Computed values

Crystal, Symmetry, System, Theory, Volume per atom [Å3/atom], experiment
hexagonal close-packed elemental cadmium, -, -, rSCAN, 21.9, volume 21.59 Å³/atom (diffraction)
SnGe4Si7, No. 8, -, DFT (PBEsol), 21.9, -
In3AlAs4, No. 8, -, CHGNet 0.3.0 (machine-learned potential), 27.9, -
Na2PtO2, No. 71, -1.2% biaxial strain in the (001) plane, DFT (PBE), 13.9, unstrained Na2PtO2 (Immm): volume 13.71 Å³/atom (diffraction)
NbWMo2S8, No. 187, -, r²SCAN+rVV10+SOC, 18.4, -
Ti6ZnSn, P-6m2, -1% biaxial strain in the (11-20) plane, DFT (PBE), 17.1, -
Y3AlO6, No. 146, -1.2% uniaxial strain along [11-20], PET-MAD-S 1.6 (machine-learned potential), 12.6, -
Al2Cu, No. 139, +2% uniaxial strain along [100], DFT (PBE), 14.8, unstrained Al2Cu (I4/mcm): volume 14.96 Å³/atom (diffraction)
2H-carborundum, -, +0.5% biaxial strain in the (0001) plane, DFT (PBE), 10.6, unstrained SiC (P63mc): volume 10.34 Å³/atom (diffraction)
MgFeO3, No. 148, -2% uniaxial strain along [0001], DFT (PBEsol), 9.3, -
C15 Laves phase BaPd2, -, -, DFT (PBE), 22.1, -
SnSi3, No. 160, -3% uniaxial strain along [0001], DFT (PBE), 23.6, -
B2 PdCu, -, at 12 GPa, MACE-MPA-0 (machine-learned potential), 12.9, PdCu (Pm-3m) at ambient pressure: volume 13.34 Å³/atom (diffraction)
zinc-blende SnGe, -, -, optB88-vdW, 30.8, -
Cu12Sn2SiGe, No. 42, -1% biaxial strain in the (010) plane, DFT (PBE), 13.6, -
Bi3Ta3Te4Se2, No. 156, -, PBE+D3(BJ), 27.3, -
SnGeSb2Te5, No. 8, +2% uniaxial strain along [001], PET-OMat-S (machine-learned potential), 34.2, -
beta-nickel monoaluminide, -, -, RPBE, 12.4, volume 11.96 Å³/atom (diffraction)
Nb2MoSi6, C222, -, DFT (PBEsol), 14.0, -
InBaH3, No. 221, -, SevenNet-0 (machine-learned potential), 16.0, -
HfPtSe4, No. 10, -, MACE-MPA-0+D3(BJ) (machine-learned potential), 22.7, -
C16 Zr2Rh, -, -, optB88-vdW, 19.9, -
stishovite (silicon(IV) oxide), No. 136, -, PET-MAD-S 1.6 (machine-learned potential), 7.8, volume 7.79 Å³/atom (diffraction)
marcasite ruthenium diphosphide, -, -3% biaxial strain in the (100) plane, CHGNet 0.3.0 (machine-learned potential), 14.7, unstrained RuP2 (Pnnm): volume 14.42 Å³/atom (diffraction)
Ag, Fm-3m, -, DFT (PBE), 17.8, volume 16.87 Å³/atom (diffraction)
W4Mo3N7, No. 187, -, CHGNet 0.3.0 (machine-learned potential), 10.3, -
TiZrO4, No. 4, -, PET-MAD-S 1.6+D3(BJ) (machine-learned potential), 10.6, -
Sb, Pm-3m, -, r²SCAN+D4, 29.0, volume 31.55 Å³/atom (diffraction)
NbWGeSi3, No. 38, +2.4% biaxial strain in the (100) plane, DFT (PBE), 15.3, -
TiMo, No. 65, -0.8% uniaxial strain along [010], SevenNet-l3i5 (machine-learned potential), 16.1, -
wurtzite CdSe, P63mc, -, DFT (PBEsol), 28.0, volume 28.05 Å³/atom (diffraction)
TaCuAl2, I4/mmm, -, DFT (PBEsol), 15.1, -